First-principles data

- K2SCl6 [Fm-3m]: PET-OMAD-S (machine-learned potential) lowest Γ-point phonon frequency excluding acoustic modes (imaginary reported as negative) 16.66 cm-1
- rhombohedral In2ScAl2N5 [R3m, #160]: HSE06 hybrid DFT calculated minimum vertical band gap 2.220 eV
- monoclinic Rb2HfBr4I2 [C2/m, #12]: HSE06 hybrid DFT (remark: doubtful) directionally averaged hole effective mass (harmonic mean) 2.115 m_0
- Be3Zn2S3Se2 [R3m]: GGA-PBEsol lowest Γ-point phonon frequency excluding acoustic modes (imaginary reported as negative) 46.53 cm-1, mean electronic dielectric constant ε_∞ 6.097, mean long-wavelength refractive index 2.469, birefringence (n_e − n_o) 0.028
- trigonal AlGeTe3 [P-31m, #162]: optPBE-vdW E_form -0.25 eV/atom
- trigonal Pb2SnSTe2 [P3m1, #156], under 1.5 GPa: DFT-LDA cell volume per atom 28.1 Å3/atom
- orthorhombic K4Cu4SeS3 [Imm2, #44], biaxial ε_∥ = -1.2%, (010) plane: r2SCAN meta-GGA calculated minimum vertical band gap 0.713 eV
- orthorhombic In3Ga3NAs5 [Pmm2, #25]: r2SCAN meta-GGA (remark: without LO-TO splitting) highest-frequency Γ mode without LO–TO splitting 507 cm-1
- CaIrPtO6 [P312]: optB88-vdW magnetic moment per atom 0.33 Bohr magnetons per atom
- tetragonal Zr6Ti4AgPd [I4/mmm, #139]: HISS cell volume per atom 20.1 Å3/atom
- Sr3CaPt6Cu2 [R3m]: PET-OMat-S (machine-learned potential) K_0 103 GPa
- tetragonal Au2HgSiTe4 [I-42m, #121]: HISS effective mass of electrons 0.03 m_0
- tetragonal CdHgS2 [I-42d, #122]: Stillinger-Weber (force field) cell volume per atom 25.0 Å3/atom
- BeHgZnSe3 [Imm2], on the lattice of BeHgZnS3: GGA-PBEsol (remark: without LO-TO splitting) highest-frequency Γ mode without LO–TO splitting 565 cm-1
- monoclinic Cs4AuCuAs2 [C2/m, #12], uniaxially strained by -1.5% along [100]: HSE06 hybrid DFT calculated minimum vertical band gap 1.785 eV
- trigonal GaAl2N3 [P-3m1, #164]: PBEsol on HSE06 bands with spin–orbit coupling 300 K electron mobility averaged over x, y and z 521.8 cm² V⁻¹ s⁻¹, electron mobility (⊥ c, 300 K) 505.8 cm² V⁻¹ s⁻¹, c-axis component of the electron mobility tensor at 300 K 553.9 cm² V⁻¹ s⁻¹, hole mobility at 300 K averaged over x, y and z 32.69 cm² V⁻¹ s⁻¹, hole mobility within the (001) plane at 300 K 33.32 cm² V⁻¹ s⁻¹, out-of-plane (c-axis) hole mobility at 300 K 31.43 cm² V⁻¹ s⁻¹
- tetragonal In2GaSb3 [I-4m2, #119]: DFT-LDA calculated band gap 0.00 eV
- B2 PdCu, biaxial ε_∥ = -0.5%, (111) plane: TM cell volume per atom 13.0 Å3/atom [measured: unstrained PdCu (Pm-3m): volume 13.34 Å³/atom (diffraction)]
- rhombohedral CaSnTe2 [R-3m, #166]: PET-OMat-S (machine-learned potential) K_0 37 GPa
- tetragonal AgIrZn2 [I-4m2, #119], constrained to the MgIrZn2 lattice: r²SCAN-L density of states N(E) averaged over approximately E_F ± 0.2 eV 0.418 states/eV per atom, avg. Fermi velocity v_F 6.291 10⁵ m/s
- hexagonal tungsten silicide [P6_222, #180], biaxial ε_∥ = -1%, (10-10) plane: GGA-PBEsol cell volume per atom 13.1 Å3/atom [measured: unstrained WSi2 (I4/mmm): volume 13.48 Å³/atom (diffraction)]
- triclinic Mg2SnPbPAs3 [P1, #1]: PET-OMAD-S (machine-learned potential) polycrystalline shear wave velocity 2.034 km s⁻¹, θ_D from elastic constants 224.5 K
- BaCoNiP2 [I-4m2]: vdW-DF2 cell volume per atom 20.0 Å3/atom
- orthorhombic CsHgZn3As3 [Pmm2, #25]: GGA-PBEsol calculated band gap 0.00 eV
- rhombohedral PbZn3Se3Te [R3m, #160]: GGA-PBEsol cell volume per atom 27.1 Å3/atom
- orthorhombic ScPtNiCu [Pmmm, #47]: SevenNet-0 (machine-learned potential) K_0 140 GPa
- tetragonal BaPtIn3 [I4mm, #107]: HSE06 hybrid DFT cell volume per atom 27.1 Å3/atom
- rhombohedral SrCaPtAl [R3m, #160]: r2SCAN meta-GGA electron-phonon resistivity at 300 K 30.8 μΩ-cm
- Ta2Mn [P21/m]: r2SCAN meta-GGA lowest Γ-point phonon frequency excluding acoustic modes (imaginary reported as negative) 76.26 cm-1
- orthorhombic CsRbNa2Ti2O6 [Amm2, #38]: GGA-PBEsol K_0 63 GPa
- orthorhombic bismuth orthoniobate [Cmc2_1, #36]: AM05 calculated minimum vertical band gap 2.725 eV [measured: BiNbO4 (P-1): band gap 3.36 eV (powder, diffuse reflectance)]
- rhombohedral Ge3Si11 [R3m, #160], uniaxially strained by +2.4% along [1-100]: PET-OMat-S (machine-learned potential) strain energy E_s 5.430 meV per atom, axial stress under uniaxial loading (tensile positive) 3.446 GPa